DFT results

1. In4GaPb5 (P4/m): r2SCAN formation enthalpy 0.0 eV atom⁻¹
2. MoO2F (P4/mmm): r²SCAN, for the best-conducting or the mean polarisation lowest plasmon energy (best-conducting or mean polarization) 2.27 eV
3. Na2ZnI4 (Pnma): r²SCAN+rVV10 cell volume per atom 36 Å³ per atom
4. cinnabar-type HgSe (P3221): r²SCAN+rVV10 B0 25 GPa; vs expt.: HgSe (F-43m): bulk modulus 53.8 GPa
5. MgNiO3 (R-3): r²SCAN+rVV10 density 4.73 g/cm^3, formation energy ΔEcp relative to the most competing phases 11 meV per atom, cohesive energy Ec 4.84 eV atom⁻¹
6. SrWON2 (Pca21): r²SCAN+rVV10 density 8.16 g/cm^3, formation energy ΔEcp relative to the most competing phases 7 meV per atom, cohesive energy Ec 6.20 eV atom⁻¹
7. Mg2AlF7 (C2/m), temperature: 300, grain: 20: r2SCAN largest eigenvalue of κ_lat (r2SCAN, phonon BTE, T = 300 K) 12.06 W/mK, average lattice thermal conductivity κL at 300 K without isotope scattering (Boltzmann transport equation, r2SCAN) 7.58 W/mK, four-phonon scattering fraction for heat-carrying modes at 300 K from the Boltzmann transport equation with r2SCAN 10.7 %, Λ at κ_cum/κL = 0.5 (r2SCAN phonon BTE, 300 K) 20.1 nm, lattice thermal conductivity along the a axis at 300 K from the Boltzmann transport equation with r2SCAN 3.48 W/mK, BTE-calculated b-direction phonon thermal conductivity κph at 300 K in r2SCAN 12.06 W/mK
8. tantalum arsenide Ta5As4 (I4/m): r²SCAN+rVV10 cell volume per atom 18 Å³ per atom; vs expt.: volume 18.29 Å³/atom (diffraction)
9. gold bromide AuBr (P4_2/ncm): r²SCAN with the gap of HSE06, with independent particles Im(ñ) of the film at 193 nm 1.40, index of refraction of the film at 193 nm 1.79
10. Al4Sc2C3O3 (P-6m2): r²SCAN+rVV10 net magnetization 0.0 μ_B/atom
11. lanthanum palladium oxide LaPdO2 (I4/mcm), non-spin-polarized: r2SCAN formation enthalpy -2.2 eV atom⁻¹
12. copper silicide Cu3Si2 (R-3m): r2SCAN modulus of elasticity in shear 54 GPa, Young's modulus 143 GPa
13. mercury titanium oxide HgTi2O5 (P-1): r²SCANh (remark: without LO-TO splitting) highest-frequency Γ mode without LO–TO splitting 929 1/cm
14. indium tantalum oxide InTa7O19 (P-6c2): HSE06 computed min. direct gap 3.69 eV, density 8.47 g/cm^3, formation energy ΔEcp relative to the most competing phases 35 meV per atom
15. Mg4Te3Se (P-4m2): HSE06 computed min. direct gap 3.06 eV, computed fundamental gap including spin–orbit effects 2.78 eV
16. SrB5C (P4mm): r²SCAN, for the best-conducting or the mean polarisation lowest plasmon energy (best-conducting or mean polarization) 2.20 eV